Simulation summary

[r2SCAN] Mg2 Se7 Zn5 (space group R3m) (remark: without LO-TO splitting): top optical phonon = 333 cm-1
[HSE06] MgVGe (space group P4/nmm), at 6 GPa: density of states within about 0.2 eV of the Fermi level = 0.417 states/eV per atom
[PBEsol+D3] Al1 B2 N3 (space group Imm2), 6 GPa: calculated band gap = 2.96 eV
[DD-r²SCANH] tetradymite-type Bi₂Te₂Se, +5.4% shear, axes [112̄0] and [11̄00]: calculated smallest direct gap = 0.572 eV; vs measured: unstrained Bi2Te2Se (kawazulite, rhombohedral tetradymite-type, R-3m): band gap = 0.3 eV (single crystal, 295 K, infrared reflectance with Kramers-Kronig analysis)
[MACE-MPA-0 (machine-learned potential)] Gd3 O1 Sc1 (space group Pm3̄m), biaxially strained by +2.4% in the (001) plane, cell otherwise fixed (remark: not the ground state): energy relative to the unstrained cell = 12.56 meV/atom, mean in-plane stress, positive in tension = 3.314 GPa
[BEEF-vdW] wolframite-type InVO₄, biaxial ε∥ = -3%, (001) plane: energy relative to the unstrained cell = 17.48 meV/atom, mean in-plane stress, positive in tension = -8.140 GPa
[HSE06] In2 Pd1 (space group I4/mcm), biaxial ε∥ = +0.8%, (100) plane: density of states within about 0.2 eV of the Fermi level = 0.325 states/eV per atom
[PBEsol] ordered Hg₀.₂₅Mg₀.₇₅Te (space group Amm2), +1% [001] uniaxial strain: calculated band gap = 0.90 eV
[LDA] ordered Ga₀.₂₅Al₀.₇₅P₀.₂₅Sb₀.₇₅ (space group Cm): volume = 26.3 Å³/atom
[PBEsol] SrSc2O4 (space group Ama2), +0.5% biaxial strain in the (010) plane: energy relative to the unstrained cell = 0.250 meV/atom, mean in-plane stress, positive in tension = 0.480 GPa
[HLE17] SnSiGe2 (space group P-4m2), at 1 GPa: calculated band gap = 0.00 eV
[r²SCAN0] Hf1 N2 O1 Zr1 (space group I4mm): calculated band gap = 3.87 eV
[r²SCAN+D4] Br1 Cl2 H1 Rb4 (space group P2/m) (remark: doubtful): mean electron mass = 1.02 m_e
[HSE06] Cd4S3Se (space group I4/mmm), -2% uniaxial strain along [100]: volume = 20.8 Å³/atom
[MACE-MPA-0 (machine-learned potential)] BaIrPdO6 (space group P312), -0.8% biaxial strain in the (0001) plane: energy relative to the unstrained cell = 1.049 meV/atom, mean in-plane stress, positive in tension = -1.332 GPa
[PBEsol] Al1 As1 Ga1 N1 (space group Cc): calculated smallest direct gap = 1.196 eV